First-principles data

When hcp nickel is calculated with PBEsol, the resistivity at 300 K (a) is 2.2 μΩ cm and the resistivity at 300 K (c) is 2.7 μΩ cm. As measured, Ni (Fm-3m) has a resistivity of 7.04 μΩ cm (295 K) and a resistivity of 7 μΩ cm.
When Sc2Se (space group Cmcm, No. 63) is calculated with r2SCAN, the resistivity at 300 K (a) is 64 μΩ cm, the resistivity at 300 K (b) is 36 μΩ cm and the resistivity at 300 K (c) is 150 μΩ cm.